First-principles data

| compound | space group | system | method | remark | result | experimental value |
|---|---|---|---|---|---|---|
| Cd2SnMgO4 | Pmm2 | - | MACE-MPA-0 (machine-learned potential) | - | cell volume per atom 17 Å^3/atom | - |
| 2H-SiC | - | - | PBE | - | cell volume per atom 10 Å^3/atom | volume 10.34 Å³/atom (diffraction) |
| trigonal AgPd2AuSn2 | P3m1 | - | PBEsol | - | cell volume per atom 18 Å^3/atom | - |
| Co2FeAl | Cmcm | - | EAM (force field) | - | Hill-averaged shear modulus GH 57.59 GPa; VRH-averaged elastic modulus E 152.2 GPa; highest Gamma-point phonon wavenumber of the calculated cell 364.1 cm⁻¹; energy measured from that of the Cmmm ordering with an unlike-pair fraction of 50% 1.368 meV/atom | - |
| tetragonal NaBiO2 | P4mm | - | PBEsol | doubtful: it includes the strain energy of another functional's geometry | formation energy -1.3 eV/atom | - |
| RbNaSe | Cmcm | - | MACE-MPA-0 (machine-learned potential) | - | cell volume per atom 35 Å^3/atom | - |
| trigonal Nb2C | P-3m1 | +0.8% (0001) biaxial strain | PBEsol | - | a-axis length 3.133 Å; unit-cell edge length c 4.922 Å; theoretical density 7.852 g/cm^3; avg. NN distance rNN 2.187 Å; distance from niobium to the closest atom in its first coordination shell 2.187 Å; longest Nb bond length in the first coordination shell 2.187 Å | unstrained Nb2C (Mo2C type, P-3m1): density 7.85 g/cm³ (x-ray); unstrained Nb2C (Mo2C type, pseudohexagonal, P-3m1): a = 3.128, c = 4.974 Å |
| monoclinic CdHg5S6 | Pm | - | Stillinger-Weber (force field) | - | cell volume per atom 25 Å^3/atom | - |